{"compound": "perovskite MgKF3", "space_group": "Pm-3m", "method": "MACE-MPA-0+D3(BJ) (machine-learned potential)", "volume [Å³ per atom]": 12.9, "measured": "volume = 12.67 Å³/atom (diffraction)"}
{"compound": "3C-SiC", "space_group": "F-43m", "system": "-2% uniaxial strain along [001]", "method": "TPSS", "hole mass (harmonic mean over directions) [m_e]": 0.506, "measured": "unstrained SiC (3C, F-43m): hole mass = 0.45 m_e"}